{"compound": "monoclinic gallia (Ga2O3)", "space_group": "Cc, monoclinic", "expt.": "Ga2O3 (C2/m): volume = 10.44 Å³/atom (273 K, diffraction)", "method": "r²SCAN", "volume [Å³ per atom]": 13.8}
{"compound": "ZrTiC", "space_group": "Pmmn", "method": "r²SCAN", "net magnetic moment [μB per atom]": 0.00}
{"compound": "orthorhombic nickel(II) chromate (NiCrO4)", "space_group": "Cmcm, orthorhombic", "system": "transition: Néel", "expt.": "Curie-Weiss temperature = -105 K (orthorhombic)", "method": "r2SCAN fit to orders", "mean-field Néel temperature by the fit to orders [K]": 74, "Curie-Weiss temperature by the fit to orders [K]": -45, "magnon bandwidth by the fit to orders [meV]": 22, "magnon speed by the fit to orders [km/s]": 6.5}
{"compound": "monoclinic Hf4ON", "space_group": "P2_1/c, monoclinic", "method": "r²SCAN", "calculated band gap [eV]": 0.00}
{"compound": "monoclinic GeSiON2", "space_group": "Cm, monoclinic", "method": "AFQMC on cohesion (with the RPA's size correction)", "cohesive energy by AFQMC [eV per atom]": 5.504, "share of the cohesive energy that comes from correlation [%]": 39}
{"compound": "CuNb2O6", "space_group": "Pbcn", "expt.": "CuNb2O6 (phase not stated): density = 5.6 g/cm³", "method": "r2SCAN+U", "density [g/cm³]": 5.63, "energy above competing phases [meV/atom]": -3}
{"compound": "argyrodite Li6O5PCl", "method": "r²SCAN", "net magnetic moment [μB per atom]": 0.00}
{"compound": "Sr2CuF6", "space_group": "Cmce", "expt.": "volume = 14.88 Å³/atom (diffraction)", "method": "r2SCAN+U", "volume [Å³ per atom]": 14.9}
{"compound": "monoclinic 2,4,6-trichloro-1,3,5-triazine (C3N3Cl3)", "space_group": "C2/c, monoclinic", "system": "(11-1) surface plane", "method": "r2SCAN+D4", "surface energy [J/m²]": 0.11}
{"compound": "triclinic W2ZnCuO8", "space_group": "P1, triclinic", "method": "r2SCAN+U", "density [g/cm³]": 7.82, "energy above competing phases [meV/atom]": 5}
{"compound": "monoclinic Ir3Co5", "space_group": "C2/c, monoclinic", "method": "r²SCAN", "net magnetic moment [μB per atom]": 1.35}
{"compound": "BaTe2", "space_group": "I4/mcm", "method": "r²SCAN", "bulk modulus [GPa]": 31}
{"compound": "tetragonal TcSr2O4", "space_group": "I4/mmm, tetragonal", "method": "r²SCAN", "largest atomic moment [μB]": 1.47, "magnetisation [T]": 0.00, "lead of parallel spins over the best other order [meV per magnetic atom]": -320}
{"compound": "orthorhombic WCs2Se4", "space_group": "Pnma, orthorhombic", "method": "r2SCAN+rVV10", "calculated band gap [eV]": 1.79}
{"compound": "cubic SnRhTa", "space_group": "F-43m, cubic", "method": "r²SCAN", "volume [Å³ per atom]": 19.4}
{"compound": "monoclinic SbTeSe", "space_group": "C2/m, monoclinic", "method": "r2SCAN+rVV10", "shear modulus [GPa]": 13, "Young's modulus [GPa]": 34}
{"compound": "hexagonal Zn3Pa (10-10)", "space_group": "P6_3/mmc, hexagonal", "method": "r²SCAN", "surface energy [J/m²]": 1.30}
{"compound": "monoclinic dicalcium ruthenate (Ca2RuO4)", "space_group": "P2_1/c, monoclinic", "method": "r²SCAN", "formation energy [eV per atom]": -2.38}
{"compound": "tetragonal Sn2GaGd", "space_group": "P4/mmm, tetragonal", "method": "r2SCAN, Reuss's bound at 300 K", "Reuss bulk modulus at 300 K by r2SCAN [GPa]": 60.3}
{"compound": "rhombohedral InMg2SbO6", "space_group": "R3, rhombohedral", "method": "HSE06", "calculated band gap [eV]": 4.07}
{"compound": "tetragonal V2HfH4", "space_group": "I4_1/a, tetragonal", "method": "PBEsol", "net magnetic moment [μB per atom]": 0.00}
{"compound": "cubic Mo2ZnO4", "space_group": "Fd-3m, cubic", "method": "r2SCAN+U", "largest atomic moment [μB]": 1.74, "magnetisation [T]": 0.00, "lead of parallel spins over the best other order [meV per magnetic atom]": -226}
{"compound": "tetragonal ThLaH4", "space_group": "I4_1/amd, tetragonal", "method": "r²SCAN", "net magnetic moment [μB per atom]": 0.00}
{"compound": "cubic Sc4H7", "space_group": "P-43m, cubic", "method": "r²SCAN", "formation energy [eV per atom]": -0.70}
{"compound": "orthorhombic AlLi5Cl8", "space_group": "Cmmm, orthorhombic", "method": "HSE06", "calculated least direct gap [eV]": 6.84}
{"compound": "MnNiAl2", "space_group": "P4/mmm", "method": "PBEsol+DMFT at 600 K with a fixed double counting, paramagnetic", "paramagnet's gap by DMFT [eV]": 0.0, "largest instantaneous local moment along one axis by DMFT [μB]": 2.92, "lasting local moment by DMFT [μB]": 2.48}
{"compound": "Ti4VGe3", "space_group": "I4/mcm", "method": "r²SCAN", "calculated band gap [eV]": 0.00}
{"compound": "monoclinic In2AgAsSe2", "space_group": "Cm, monoclinic", "method": "r2SCAN+rVV10", "volume [Å³ per atom]": 27.9}
{"compound": "tetragonal BeCdGe2N4", "space_group": "I-4, tetragonal", "method": "r²SCAN", "volume [Å³ per atom]": 11.1}
{"compound": "hexagonal Ga3IrDy2", "space_group": "P6_3/mmc, hexagonal", "method": "r²SCAN", "remark": "4f levels left out", "calculated band gap [eV]": 0.00}
{"compound": "La5Ag3", "space_group": "P4/mmm", "system": "(104) surface", "method": "r²SCAN", "surface energy [J/m²]": 0.80}
{"compound": "hexagonal Sn6V6Y (0001)", "space_group": "P6/mmm, hexagonal", "method": "r2SCAN+rVV10", "surface energy [J/m²]": 1.64}